Rb2PdCr2Te4 in Fmmm was studied in HSEsol, where its mean atomic volume equals 32 Å³/atom.

rhombohedral scandium(III) sulfide in R-3m, no. 166 was studied in r2SCAN+rVV10, where its mean atomic volume equals 21 Å³/atom.

Within DFT-r2SCAN, cubic TmSc3O6 in Ia-3, no. 206 is found to have a mean atomic volume of 12 Å³/atom.

orthorhombic HfFeB2 in Pnma, no. 62 was studied in DFT-r2SCAN, where its mean atomic volume equals 10 Å³/atom.

tetragonal NbCuSiSb in P4/nmm, no. 129 was studied in r2SCAN+rVV10, where its mean atomic volume equals 17 Å³/atom.

Within DFT-r2SCAN, cubic CeMgCu4 in F-43m, no. 216 is found to have a mean atomic volume of 16 Å³/atom.

monoclinic CrTcOF5 in P2/c, no. 13 was studied in r2SCAN+U, where its mean atomic volume equals 12 Å³/atom.

Sc4Se5 in P21/c was studied in r2SCAN+rVV10, where its mean atomic volume equals 22 Å³/atom.

higher manganese silicide Mn4Si7 (NM calculation) was studied in DFT-r2SCAN, where its mean atomic volume equals 12 Å³/atom. As measured, Mn4Si7 (P-4c2) has a volume of 12.12 Å³/atom (diffraction).

cubic cesium fluorosilicate in Fm-3m, no. 225 was studied in DFT-r2SCAN, where its mean atomic volume equals 19 Å³/atom. Experiment gives it a volume of 19.52 Å³/atom (diffraction).

monoclinic Fe3GaO4F4 in Pm, no. 6 was studied in r2SCAN+U, where its mean atomic volume equals 11 Å³/atom.

Within r2SCAN+rVV10, monoclinic CdMoTe2 in Pm, no. 6 is found to have a mean atomic volume of 31 Å³/atom.

Within DFT-r2SCAN, orthorhombic GeIrO4 in Cmmm, no. 65 is found to have a mean atomic volume of 10 Å³/atom.

orthorhombic LaSi3As5 in Cmcm, no. 63 was studied in r2SCAN+rVV10, where its mean atomic volume equals 23 Å³/atom.

Within DFT-r2SCAN, MgSi5 in P31m is found to have a mean atomic volume of 20 Å³/atom.

Co5Ni in P-62m was studied in DFT-r2SCAN, where its mean atomic volume equals 11 Å³/atom.